Computed values

ZrWSe₄ (P2/m) by optB88-vdW => density of states within about 0.2 eV of the Fermi level 0.584 states/eV per atom
LuGaPAs (Pmm2), +1.6% biaxial strain in the (010) plane, other dimensions held by PBE0@PBE (remark: doubtful: the step to a band edge, which was taken from another method's bands, may not hold here) => calculated band gap 1.59 eV
HfSiC₂ (R3m), cell parameters taken from TiSiC₂ by DFT-PBE => mean distance to the nearest neighbour 1.903 Å, mean distance from the Hf site to its 4 nearest neighbours 2.068 Å
InAlSe₃ (C2/m), uniaxial [100] strain of +1.5% by DFT-PBEsol => energy relative to the unstrained cell 0.603 meV/atom, uniaxial stress, positive in tension 0.552 GPa
MgCd₂SeTe₂ (P3m1), -2.4% strain along [11̄00], no Poisson relaxation by DFT-PBEsol => lowest optical phonon at the zone centre (negative if imaginary) 24.30 cm⁻¹
K₃BaSe₂Br (P4/mmm) by DFT (LDA) => electron effective mass 0.31 m_e
Ce₂SnO₆ (P3̄m1) by r2SCAN+rVV10 (remark: doubtful: it includes the strain energy of another functional's geometry) => formation energy -3.09 eV/atom
Ga₄Al₂P₃As₃ (P3m1), +1% strain along [112̄0], no Poisson relaxation by r2SCAN+D3(BJ) => hole mass (harmonic mean over directions) 0.266 m_e
cubic hafnium(IV) oxide (Fm3̄m) by DFT (LDA) => volume 10.2 Å³/atom [measured: volume 11.15 Å³/atom (diffraction)]
La2FeTiS6 (Fm-3m), at 3 GPa by DFT-PBEsol => volume 18.2 Å³/atom
TaNb₂P₃ (P3̄m1) by DFT-PBE => formation energy -0.59 eV/atom
TiMoS2Se2 (P3m1), on the lattice of WMoS2Se2 by LAK => density of states within about 0.2 eV of the Fermi level 0.103 states/eV per atom
Ta₃NbO₁₀ (Pm), under biaxial strain of -2.4% in the (001) plane by PET-OMAD-S (machine-learned potential) => volume 13.5 Å³/atom
wurtzite AlN (P63mc) by DFT-PBE (remark: without LO-TO splitting) => highest zone-center phonon 710 cm-1 [measured: AlN (F-43m): highest zone-centre phonon 646 cm⁻¹ (film, infrared spectroscopic ellipsometry)]
SrAl₂Si₂ (P3̄m1) by DFT-PBEsol (remark: doubtful) => Drude plasma energy (mean over directions) 2.022 eV, Drude plasma energy (along c) 1.331 eV, resistivity times mean free path, ρλ (along c) 109.1 10⁻¹⁶ Ω m²
KLaRu₂O₆ (P4/mmm), uniaxial [001] strain of +2.4% by SevenNet-0 (machine-learned potential) => energy relative to the unstrained cell 3.709 meV/atom, uniaxial stress, positive in tension 3.881 GPa